DFT results

Q: What does MACE-MPA-0 (machine-learned potential) give for PbSc2GeO6 [R3]?
A: The modulus of rigidity (Hill average) is 54.40 GPa, the Young's modulus (Voigt–Reuss–Hill average) is 144.2 GPa, the elastic constant C11 is 233.0 GPa, the elastic constant C12 is 115.2 GPa, the elastic constant C13 is 86.26 GPa and the elastic constant C33 is 203.2 GPa.

Task: estimate the SOGGA result for Hf3Ru2Ni [P4/mmm].
Answer: formation energy -0.64 eV/atom

Q: What does B3PW91 give for Hf3SeS [Cmcm]?
A: The average volume per atom is 22.0 Å3/atom.

Q: What does HSE06 hybrid DFT give for wurtz-stannite Ag2CdSiS4?
A: The unit-cell edge length a is 7.696 Å, the b-axis lattice constant is 7.078 Å, the c-axis lattice parameter is 6.613 Å, the mass per unit volume is 4.467 g cm⁻³, the average nearest-neighbor distance ⟨dNN⟩ is 2.286 Å and the shortest Ag–X distance (X in the first shell) is 2.545 Å.
In the lab, Ag2CdSiS4 (Pmn21) shows a = 7.957 Å (single crystal, 294 K, single-crystal X-ray diffraction, on the paper's own axes).